With DFT (PBEsol), we obtain for Va$_{Si}$ (q = 0) (next to 2 Ni and 2 Si) in Hf$_2$TiNiSi$_8$ (Pm) (supercell size: 24 atoms) an avg. 1NN radial relaxation around the defect (+ outward, − inward) of -0.234 angstrom and a maximum atomic displacement in the host lattice of 0.601 angstrom.
Calculations on BiCuSeO (P4/nmm) with DFT (PBE) yield a computed widest DOS gap near the Fermi level E$_F$ of 0.277 eV and a computed ε(lowest unoccupied) − ε(highest occupied) of 0.277 eV. In experiments on BiCuSeO (P4/nmm), the band gap is 0.82 eV (powder, infrared diffuse reflectance).
With DFT-LDA, we obtain for TiGeSi (C2/c) a cell length a of 4.844 angstrom, a b of 8.311 angstrom, a length of lattice vector c of 4.914 angstrom, a ρ of 5.730 g cm⁻³, a mean nearest-neighbour distance of 2.545 angstrom and a cell angle beta (conventional cell) of 119.5 deg.
Calculations on Ge$_{Ga}$ in GaAlSb$_2$ (R3m) (1 out of 7) with DFT (PBE) yield a cell length a of 4.415 angstrom, a length of lattice vector c of 21.62 angstrom, a mean distance between the dopant and its 4 nearest neighbours of 2.752 angstrom and a change in average atomic volume of 0.917 %.
Calculations on a two-dimensional (2D) nanosheet of α-TiNBr (thickness of 2 layers) with DFT (PBEsol) yield a CBM depth below vacuum of 5.82 eV.
Calculations on a neutral Li-on-In antisite in chalcopyrite LiInTe2 (I-42d) (32-atom cell) with vdW-DF-C09 yield a net magnetic moment of the simulation cell (spin only) of 0.006 Bohr magnetons and a maximum site-projected spin moment of 0.001 Bohr magnetons.
With DFT (PBEsol), we obtain for a film with its surfaces parallel to the (110) planes of ScAg (thickness ≈ 12 Å) a density of states within about 0.2 eV of the Fermi energy of 0.987 states/eV per atom.
With AM05, we obtain for the (110) surface of Mn3Zn2Al (P4/mmm) (7.8 Å film) (remark: doubtful: it includes the strain energy of another functional's geometry) a specific surface energy of 2.31 J m⁻².
With r2SCAN+D4, we obtain for a (110) slab of stishovite (SiO$_2$) (slab thickness = 11.9 Å) (remark: doubtful: it includes the strain energy of another functional's geometry) a specific surface energy of 1.64 J m⁻². Measurements on SiO2 (phase not stated) find a mean surface energy of 0.307 J/m² (silica).
With DFT (PBE), we obtain for the TiWC(11$\bar{2}$0) surface (P3m1) (slab thickness = 6.0 Å) a specific surface energy of 3.31 J m⁻².
With DFT (PBE), we obtain for Ti$_2$CN (P4/mmm) a density of states within about 0.2 eV of the Fermi energy of 0.322 states/eV per atom and an average band velocity magnitude at E$_F$ of 5.906 10⁵ m/s.
With PET-MAD-S 1.6 (machine-learned potential), we obtain for As$_{C}$ in Ba$_2$Ag$_2$CS (P$\bar{6}$m2) (1 out of 4) a substitution energy E$_{sub}$ of -4.77 eV.
Calculations on N$_{O}$ (site 1 of 4) in CdZn$_3$O$_4$ (P3m1) (x_N = 25%) with DFT (PBE) yield a cell length a of 3.308 angstrom, a length of lattice vector c of 11.17 angstrom, a mean distance between the dopant and its 4 nearest neighbours of 2.002 angstrom and a change in average atomic volume of -0.949 %.
Calculations on the cubic GaP(110) surface (slab thickness = 5.8 Å) with PBEsol+D3(BJ) yield a CBM depth below vacuum of 5.07 eV. In the lab, it shows an electron affinity of 3.45 eV (single crystal, (110) face, cleaved surface, approximate preliminary value, photoemission).
With revPBE, we obtain for Sc$_2$InN$_3$ (Immm) a computed widest DOS gap near the Fermi level E$_F$ of 1.190 eV and a computed ε(lowest unoccupied) − ε(highest occupied) of 1.190 eV.
With DFT (PBEsol), we obtain for the Co$_3$Al(111) surface (Pm$\bar{3}$m) (slab thickness = 6.1 Å) a computed band gap E$_g$ of 0.00 eV.
Calculations on Ni$_{Si}$ (14-fold site) in TiTaSi$_4$ (F222) (1 out of 24) with DFT (PBEsol) yield a substitution energy E$_{sub}$ of 0.84 eV.
With PW91, we obtain for the TiIrSi$_2$(100) surface (Pmn2$_1$) (slab thickness = 7.9 Å) a density of states within about 0.2 eV of the Fermi energy of 0.581 states/eV per atom.
Calculations on the Zr$_2$TaC$_2$N(001) surface (I4/mmm) (slab thickness = 20.5 Å) with DFT-LDA (remark: doubtful: it includes the strain energy of another functional's geometry) yield a specific surface energy of 2.06 J m⁻².
Calculations on NiV$_2$O$_6$ (C2/m) with DFT-LDA yield a maximum site-projected spin moment of 1.474 Bohr magnetons.
With HSE06@PBE, we obtain for a Ba₆SiGeI₄(010) slab (Fdd2) (3.6-Å-thick slab) a computed minimum direct band gap of 0.971 eV.
With DFT (PBEsol), we obtain for the Mn$_2$IrCoGe$_2$(11$\bar{2}$0) surface (P$\bar{6}$m2) (slab thickness = 6.2 Å) a density of states within about 0.2 eV of the Fermi energy of 0.773 states/eV per atom, a degree of spin polarisation around E$_F$ of -15.41 % and a maximum site-projected spin moment of 3.052 Bohr magnetons.
With DFT (PBE), we obtain for the GeSnC$_2$(11$\bar{2}$0) surface (R3m) (slab thickness = 5.1 Å) a specific surface energy of 0.64 J m⁻².
Calculations on CoNi$_2$Si$_6$ (P$\bar{3}$m1) with DFT (PBEsol) yield a cell length a of 3.783 angstrom, a length of lattice vector c of 9.240 angstrom, a ρ of 5.000 g cm⁻³, a mean nearest-neighbour distance of 2.292 angstrom and a shortest interatomic distance of 2.264 angstrom.
With r2SCAN meta-GGA, we obtain for Ni$_{Th}$ (q = 0) (18-fold site) in Th$_2$Ni$_{17}$ (P6$_3$/mmc) (supercell size: 38 atoms) an avg. 1NN radial relaxation around the defect (+ outward, − inward) of -0.035 angstrom and a maximum atomic displacement in the host lattice of 0.080 angstrom.
Calculations on TiMoC (P3m1) with PET-OMat-S (machine-learned potential) (remark: without LO-TO splitting) yield a highest Γ-point phonon frequency of 680 cm-1.
Calculations on CuO (P4$_2$/mmc) with DFT (PBEsol) (remark: doubtful) yield an E$_{form}$ of -0.65 eV atom⁻¹. When CuO (C2/c) is measured, the formation enthalpy is -156.1 kJ/mol (from enthalpy of combustion of the metal).
Calculations on the (100) surface of NiCuAl2 (Imm2) (6.9 Å film) with DFT (PBEsol) yield a mean nearest-neighbour distance of 2.421 angstrom, a vertical distance between the film's topmost and bottommost nuclei of 5.619 angstrom and a shortest interatomic distance of 2.370 angstrom.
With SevenNet-l3i5 (machine-learned potential), we obtain for HfZr2CN2 (I4mm) an E$_{form}$ of -1.50 eV atom⁻¹.
Calculations on H$_{i}$ (q = 0) in rock salt TiN (Fm$\bar{3}$m) (supercell size: 32 atoms) with WC yield a density of states within about 0.4 eV of the Fermi energy of 0.410 states/eV per atom.
With DFT (PBEsol), we obtain for the CoPtGeSi(100) surface (P2$_1$) (slab thickness = 14.4 Å) (remark: doubtful: it includes the strain energy of another functional's geometry) a specific surface energy of 0.97 J m⁻².
Calculations on the LaMn$_2$Si$_2$(101) surface (I4/mmm) (slab thickness = 7.4 Å) with BLYP yield a total magnetic moment per atom of 0.81 μB per atom.